compound & symmetry & system & experiment & theory & result \\
\hline
rhombohedral InGa2B2P5 & R3m & (11-20) surface plane, 7.3 Å thick film & - & r2SCAN & surface energy 0.5 J/m² \\
orthorhombic yttrium monoaluminate (YAlO3) & Pnma & (0 0 1) surface plane, 5.2 Å thick film & - & r2SCAN & electron affinity 1.8 eV \\
V5S8 & C2/m & - & ordered moment 1.5 μB (for V, neutron diffraction) & PBEsol & density of states within about 0.4 eV of the Fermi level 0.662 states/eV per atom; spin polarisation near the Fermi level 18.44 %; largest spin moment on one atom 1.361 μB \\
monoclinic Cs2MoO2S2 & C2/c & (0 0 1) surface plane, 8.7 Å thick film & - & HSE06 & surface energy 0.1 J/m² \\
Ca4La2As3O2 & I4/mmm & (101) surface, 13.3 Å film & - & HSE12s & density of states within about 0.2 eV of the Fermi level 0.290 states/eV per atom \\
monoclinic YInGaN3 & P21 & (1 0 0) surface plane, 10.6 Å thick film & - & HSE06 & electron affinity 3.9 eV \\
tetragonal Ag2HgSiSe4 & I-42m & (1 0 0) surface plane, 14.6 Å thick film & - & HISS & electron affinity 5.2 eV \\
EuCuSb & P63/mmc & Pb substituting for Sb, 1 in 8 & - & PBEsol & lattice constant a 4.451 Å; lattice constant c 8.149 Å; mean distance from the doped site to its 3 nearest neighbours 2.600 Å; change in volume per atom 0.428 % \\